* SnAuLi2 (F-43m): PBEsol volume 17 Å³/atom [observed: volume 16.68 Å³/atom (diffraction)]